Computed values

- CeIr2Ge2 [P4/nmm]: DFT-LDA (remark: the magnetic order is undecided) net spin moment 0.00 Bohr magnetons per atom
- KSrTiOsO6 [Fddd]: r²SCAN+U density 6.39 g/cm³, decomposition energy (negative if stable) 0 meV per atom
- ScPt4AgGe [P4/mmm], no spin: r2SCAN meta-GGA E_f -0.72 eV per atom
- Ag2NiO2 [P-3m1]: r2SCAN meta-GGA net spin moment 0.03 Bohr magnetons per atom
- alpha-MnSe, start: HSE06: spin-polarised G0W0 from HSE06 onset of empty d states above EC in HSE06-based G0W0 0.44 eV
- Nb2Se [P4/nmm]: vdW-DF-cx average volume per atom 18.5 Å^3/atom; vs experiment: Nb2Se (C2/m): volume = 18.51 Å³/atom (diffraction)
- SrSO4 [I4_1/a]: DFT (PBE) average volume per atom 13.3 Å^3/atom; vs experiment: SrSO4 (Pnma): volume = 12.83 Å³/atom (diffraction)
- Ge [P43212]: DFT (PBE) density 5.61 g/cm³, decomposition energy (negative if stable) 143 meV per atom, crystal binding energy relative to isolated atoms 3.59 eV per atom; vs experiment: density = 5880 kg/m³ (γ, tP12, metastable, decompressed from high pressure); Ge (Fd-3m): cohesive energy = 3.85 eV per atom (experimental)
- HgB2S4 [I-4], compare: mixture: RPBE bandgap computed using the RPBE functional 1.49 eV
- Re2MnB2 [Immm]: r2SCAN meta-GGA density 14.79 g/cm³, decomposition energy (negative if stable) 123 meV per atom, crystal binding energy relative to isolated atoms 6.37 eV per atom, total DOS at the Fermi energy 0.45 per eV per atom
- KAuS [Cmcm]: r²SCAN+rVV10 net spin moment 0.00 Bohr magnetons per atom
- CsAgF5 [P4/nmm]: r2SCAN meta-GGA density 4.23 g/cm³, decomposition energy (negative if stable) 28 meV per atom, crystal binding energy relative to isolated atoms 2.80 eV per atom
- BaB2O4 [C2/c]: HSE06 hybrid DFT calculated VBM–CBM gap 6.53 eV; vs experiment: BaB2O4 (β, R3c): band gap = 6.2 eV (single crystal, 298 K, direct)
- Sc2NiPd [Fm-3m]: DFT (PBE) net spin moment 0.00 Bohr magnetons per atom
- CuS2 [C2/m]: r²SCAN+rVV10 density 4.31 g/cm³, decomposition energy (negative if stable) 23 meV per atom, crystal binding energy relative to isolated atoms 3.62 eV per atom, total DOS at the Fermi energy 0.42 per eV per atom; vs experiment: CuS2 (pyrite type, Pa-3): density = 4.24 g/cm³
- KSi2BO6 [R3]: DD-r²SCANH DD-r2SCANH minimum direct gap minus fundamental gap 0.04 eV
- orthorhombic perovskite KNbO3: an optimally tuned hybrid (PBE-based) optimally tuned short-range exact-exchange fraction 21.9 %, spread Ω of the Wannier function used in the optimal tuning 1.24 Å²
- Mn2PoTe [P-6m2]: r²SCAN+rVV10 calculated lowest direct bandgap 1.07 eV
- Eu2ScNbO6 [C2/m]: r2SCAN meta-GGA E_f -3.40 eV per atom
- MoCl3 [Fddd]: r²SCAN+U+rVV10 density 3.45 g/cm³, decomposition energy (negative if stable) -314 meV per atom; vs experiment: MoCl3 (monoclinic): density = 3.74 g/cm³ (298 K)
- MnU2O6 [Immm]: r²SCAN+rVV10 calculated lowest direct bandgap 0.58 eV
- beta-GaO(OH): r²SCAN+rVV10 calculated VBM–CBM gap 4.16 eV; vs experiment: GaO(OH) (α, orthorhombic, Pnma): optical gap = 5.27 eV (direct allowed, sol-gel film on quartz annealed at 300 C, UV-VIS absorption)
- CsAsSO6 [Cmcm]: r²SCAN+rVV10 density 3.87 g/cm³, decomposition energy (negative if stable) -4 meV per atom, crystal binding energy relative to isolated atoms 4.30 eV per atom
- K2Ag2F9 [C2/m]: r2SCAN meta-GGA E_f -1.73 eV per atom
- Na2CaPbO4 [P2/c], species: O2, start: crystal: DFT (PBE) (remark: the crystal is unstable) reaction energy for O2 evolution 2.74 eV per molecule
- CaEuSi2O6 [Fm-3m]: r2SCAN meta-GGA average volume per atom 9.5 Å^3/atom
- Sm2Mg3Hg [R-3m]: r2SCAN meta-GGA (remark: 4f moments left out) net spin moment 0.00 Bohr magnetons per atom
- antifluorite K2PtCl6: r²SCAN+rVV10 average volume per atom 25.0 Å^3/atom; vs experiment: volume = 25.69 Å³/atom (293 K, diffraction)
- GdAl4C4 [P-3m1]: r2SCAN meta-GGA shear elastic modulus 96 GPa, modulus of elasticity in tension 241 GPa
- tiemannite (HgSe): r2SCAN meta-GGA average volume per atom 29.6 Å^3/atom; vs experiment: volume = 28.07 Å³/atom (diffraction)
- K2CuFeCl6 [P4/m]: r²SCAN+U+rVV10 E_f -1.50 eV per atom
- o-LiMnO2: r²SCAN+U fit to orders magnon bandwidth W from a fit to the energies of magnetic configurations 45 meV, Weiss constant from a fit to ordered spin states -398 K, spin-wave velocity (total-energy mapping) 21.5 km/s, MFA antiferromagnetic transition temperature T_N by energy-mapping analysis 345 K